Sr$_{2}$CdO$_{2}$Br$_{2}$ in C2/m, no. 12; r2SCAN-L; mean atomic volume: 23.3 Å^3/atom
BeH2 in I-42d, -2.4% uniaxial strain along [100]; BEEF-vdW; mean atomic volume: 8.5 Å^3/atom; vs observed: unstrained BeH2 (Ibam): volume 8.09 Å³/atom (diffraction)
V$_{5}$W$_{4}$ in P$\bar{3}$m1, no. 164; AM05; mean atomic volume: 14.2 Å^3/atom
manganese diselenide in P6$_{3}$/mmc, no. 194; optB88-vdW (remark: not the ground state; doubtful); mean atomic volume: 20.0 Å^3/atom; vs observed: MnSe2 (Pa-3): volume 22.02 Å³/atom (diffraction)
MgCdS$_{2}$ in P3m1, no. 156; LAK; mean atomic volume: 24.6 Å^3/atom
Pb$_{4}$O$_{2}$F$_{2}$IBr in Cmm2, no. 35; MS1; mean atomic volume: 23.6 Å^3/atom
V$_{2}$Ir$_{3}$In in P4/mmm, no. 123; GGA-PBEsol; mean atomic volume: 14.5 Å^3/atom
germanium disulfide in Fdd2, no. 43, uniaxial strain ε = -0.8% along [010]; HSE06; mean atomic volume: 28.6 Å^3/atom; vs observed: unstrained GeS2 (Fdd2): volume 24.82 Å³/atom (diffraction)